First-principles data

With r²SCAN, we obtain for In4Sb3P [P-43m, cubic] a heat of formation of -0.2 eV per atom.

Calculations on an isolated sheet of SbGaSe2Te with PET-OMat-S (machine-learned potential) (remark: doubtful: it includes the strain energy of another functional's geometry) yield a heat of formation of -0.3 eV per atom.

With SevenNet-0+D3(BJ) (machine-learned potential), we obtain for ScAlN2 [I4_1/amd, tetragonal] a heat of formation of -1.7 eV per atom.

With GGA-PBEsol, we obtain for HfZrPd2Sn2 [P-4m2, tetragonal] ((1,1) superlattice) a heat of formation of -0.8 eV per atom.

With PET-OMat-S (machine-learned potential), we obtain for Cs2Ta2Se3S3 [P3m1, trigonal] ((1,1) superlattice) a heat of formation of -1.1 eV per atom.

Calculations on CuGaO2 [P3m1] with MACE-MPA-0 (machine-learned potential) yield a heat of formation of -1.2 eV per atom.

With GGA-PBEsol, we obtain for LiTaNCl [P-6m2, hexagonal] a heat of formation of -0.9 eV per atom.

Calculations on Zn4P2IBr [P3m1, trigonal] ((1,1) superlattice) with PBE+D3(BJ) yield a heat of formation of -0.4 eV per atom.

Calculations on CdZn3SeSTe2 [P3m1] (3 + 3 superlattice) with optB86b-vdW yield a heat of formation of -0.5 eV per atom.

With WC, we obtain for Ti2TaNbRu4 [P4/mmm, tetragonal] (remark: doubtful: it includes the strain energy of another functional's geometry) a heat of formation of -0.5 eV per atom.

With GGA-PBE, we obtain for Cd2MgZnTe4 [P222_1, orthorhombic] ((2,2) superlattice) (remark: doubtful: it includes the strain energy of another functional's geometry) a heat of formation of -0.5 eV per atom.

Calculations on TaNbW2S4Se4 [Pm, monoclinic] ((2,2) superlattice) with PBE+D3(BJ) yield a heat of formation of -0.9 eV per atom.

Calculations on Cu2OSe [C2, monoclinic] with MS2 (remark: doubtful: it includes the strain energy of another functional's geometry) yield a heat of formation of -0.2 eV per atom.

Calculations on SbAlNAs [P3m1, trigonal] with SCAN (remark: doubtful: it includes the strain energy of another functional's geometry) yield a heat of formation of 0.0 eV per atom.

Calculations on TiMoC [P3m1, trigonal] with BLYP (remark: doubtful: it includes the strain energy of another functional's geometry) yield a heat of formation of -0.5 eV per atom.

Calculations on In2NAs [P3m1, trigonal] with GGA-PBEsol yield a heat of formation of 0.1 eV per atom.

With rev-vdW-DF2, we obtain for CaPbSn2F4I4 [P4mm, tetragonal] ((2,2) superlattice) a heat of formation of -2.0 eV per atom.

With GGA-PBE, we obtain for ScVSiGe [Pm] (1 + 1 superlattice) a heat of formation of -0.5 eV per atom.

With PBE+D3(BJ), we obtain for CdMg3Se2S2 [Pm, monoclinic] ((2,2) superlattice) (remark: doubtful: it includes the strain energy of another functional's geometry) a heat of formation of -1.2 eV per atom.

Calculations on cubic perovskite CsCdBr3 [Pm-3m] with PBEsol+D3(BJ) (remark: doubtful: it includes the strain energy of another functional's geometry) yield a heat of formation of -1.5 eV per atom. Experimentally, CsCdBr3 (P63/mmc) has a formation enthalpy of -743 kJ/mol (powder, 298.1 K, solution calorimetry).

Calculations on HfTiV2C2N2 [P4/mmm, tetragonal] ((1,1) superlattice) with GGA-PBE (remark: doubtful: it includes the strain energy of another functional's geometry) yield a heat of formation of -0.9 eV per atom.

Calculations on Ti4Ta2AlCrC4 [P-3m1] (2 + 2 superlattice) with PET-OMat-S (machine-learned potential) yield a heat of formation of -0.6 eV per atom.

With DFT-LDA, we obtain for Cu2ScAlO4 [P-3m1] (1 + 1 superlattice) (remark: doubtful: it includes the strain energy of another functional's geometry) a heat of formation of -2.4 eV per atom.

With GGA-PBE, we obtain for NaLiTaNbO6 [R3, rhombohedral] ((2,2) superlattice) a heat of formation of -2.6 eV per atom.